Calculated properties

Formula  Symmetry  Case  expt.  Method  Remark  Result
Li4FeP2  Immm  -  -  DFT (PBEsol)  doubtful  largest spin moment on one atom 2.655 μB; magnetocrystalline anisotropy (positive for an easy axis) 0.141 meV/atom
hexagonal CrCoGe  #194  -  -  mBEEF  -  net moment 1.13 μB/atom
Ti2ZrMoSe8  C2/m  +1.5% biaxial strain in the (100) plane  -  r²SCAN+rVV10  -  lattice constant a 12.15 Å; lattice constant b 7.268 Å; lattice constant c 6.293 Å; density 5.468 g/cm³; mean distance to the nearest neighbour 2.578 Å; shortest distance from Se to its first shell of neighbours 2.551 Å
tetragonal MoRu$_3$Si$_2$  #123  -  -  SevenNet-l3i5 (machine-learned potential)  -  elastic constant C44 71.51 GPa; Poisson's ratio (Hill average) 0.384; longitudinal speed of sound in a polycrystal 6.415 km/s; transverse speed of sound in a polycrystal 2.782 km/s; elastic Debye temperature 393.0 K
monoclinic RuRe$_3$  #11  -  -  PET-OMat-S (machine-learned potential)  -  energy of formation 0.06 eV/atom
tetragonal TaRh  #129  -  -  hybrid DFT (HSE06)  doubtful: it includes the strain energy of another functional's geometry  energy of formation -0.57 eV/atom
tetragonal MgFe$_2$Pd$_9$  #139  -  -  DFT (r2SCAN)  -  density of states within about 0.4 eV of the Fermi level 0.700 states/eV per atom; spin polarisation near the Fermi level -27.62 %; largest spin moment on one atom 3.570 μB
tetragonal Cr$_2$Ni$_3$  #139  -  -  SevenNet-l3i5 (machine-learned potential)  -  bulk modulus 236 GPa
monoclinic C$_8$H$_2$I$_4$O$_4$  #12  -  -  r²SCAN+D3(BJ)  doubtful  mean electron mass 0.86 m_e
trigonal ordered NbTe$_{0.25}$S$_{1.75}$  #156  +2.25% shear deformation between [11$\bar{2}$0] and [0001]  -  rev-vdW-DF2  -  calculated band gap 0.00 eV
trigonal Ag$_5$Al$_3$  #156  -  -  DFT (r2SCAN)  doubtful  density of states within about 0.2 eV of the Fermi level 0.255 states/eV per atom
IrCo2GeSi2  Amm2  -  -  DFT (PBEsol)  -  energy of formation -0.32 eV/atom
La2Pt3In3  Amm2  -  -  DFT (r2SCAN)  -  density of states within about 0.2 eV of the Fermi level 0.468 states/eV per atom
orthorhombic SrZnO$_2$  #63  -  SrZnO2 (Pnma): volume = 13.90 Å³/atom (diffraction)  MACE-MPA-0 (machine-learned potential)  -  volume 14.3 Å³/atom
triclinic C$_{20}$H$_{17}$ClN$_2$O$_4$  #1  pressurized to 2 GPa  -  HSE06+D3  doubtful  mean electron mass 4.67 m_e
monoclinic Fe$_2$PtPd$_4$Ni$_5$  #6  biaxially strained by +2.25% in the (001) plane, cell otherwise fixed  -  DFT (PBEsol)  -  net moment 0.91 μB/atom